* rhombohedral HfZr2Ti4N7 (R3m), point defect O_N (site 4 of 7), O doping level: 4.76%: DFT-PBEsol mean density of states in a window of roughly ±0.4 eV centred on E_F 0.375 states/eV per atom
* VPd3 (P63/mmc), (0001) surface, 4.4 Å film: PBEsol+SOC (remark: doubtful: it includes the strain energy of another functional's geometry) surface energy γ 1.86 J m-2
* trigonal TaMo5 (P-3m1), (10-10) face, 15.5 Å thin film: DFT-r2SCAN (remark: doubtful) mean density of states in a window of roughly ±0.2 eV centred on E_F 0.644 states/eV per atom
* monoclinic Ge2Si9C (Cm), neutral point defect v_Si (site 5 of 5), relative to the pure elements, supercell of 36 atoms: DFT-PBEsol E_f 2.11 eV
* PtTe (P42/mmc), (101) surface, 13.6 Å film: mBEEF (remark: doubtful) mean density of states in a window of roughly ±0.2 eV centred on E_F 0.086 states/eV per atom
* cubic Mg2YAg (F-43m), (110) face, 7.4 Å thin film: SevenNet-0 (machine-learned potential) surface energy γ 0.59 J m-2
* monoclinic Sc5CCl8 (C2/m), point defect I_Cl (site 2 of 4), sublattice concentration 1/16: PET-OMAD-S (machine-learned potential) energy of substitution 1.40 eV
* BaCu3O4 (Cmmm), Cs substituting for Ba, 1 in 4: DFT-r2SCAN net spin magnetization integrated over the cell 3 μ_B, largest on-site spin moment 0.527 μ_B
* orthorhombic Mg5Sc3 (Cmmm), point defect Lu_Sc (14-fold site), sublattice concentration 1/12: DFT-HSE06 energy of substitution 0.00 eV
* orthorhombic Zr2PtSi2Ge (Pmn2_1), (100) face, 6.0 Å thin film: DFT-HSE06 calculated bandgap 0.00 eV
* calcite-type TiBO3: DFT-r2SCAN unit cell dimension a 4.671 Å, c-axis lattice parameter 14.83 Å; vs measured: a = 4.672, c = 14.949 Å (diffraction)
* Ti2AlN (P63/mmc), Ag substituting for Al, 25% Ag: DFT-r2SCAN mean density of states in a window of roughly ±0.4 eV centred on E_F 0.444 states/eV per atom
* hexagonal HfTaB4 (P6/mmm), point defect Sc_Hf, sublattice concentration 1/4: MACE-MPA-0 (machine-learned potential) energy of substitution -0.07 eV
* tetragonal Pt3Al (P4/mbm), point defect Ga_Al, sublattice concentration 1/8: DFT-r2SCAN unit cell dimension a 5.475 Å, c-axis lattice parameter 7.886 Å, average distance from the impurity site to the 10 nearest atoms 2.693 Å, relative change in volume per atom 0.182 %
* hexagonal TiIrSi (P-6m2): PET-MAD-S 1.6 (machine-learned potential) elastic modulus C44 64.38 GPa, Poisson's ratio (Voigt–Reuss–Hill average) 0.312, longitudinal sound velocity v_l (polycrystalline) 5.215 km/s, S-wave velocity of the polycrystalline material 2.726 km/s, θ_D from elastic constants 373.1 K
* L21 NbCo2Al, neutral point defect v_Nb, 32-site supercell: HSE03 mean density of states in a window of roughly ±0.4 eV centred on E_F 0.455 states/eV per atom, net spin magnetization integrated over the cell 17.97 μ_B, largest on-site spin moment 1.536 μ_B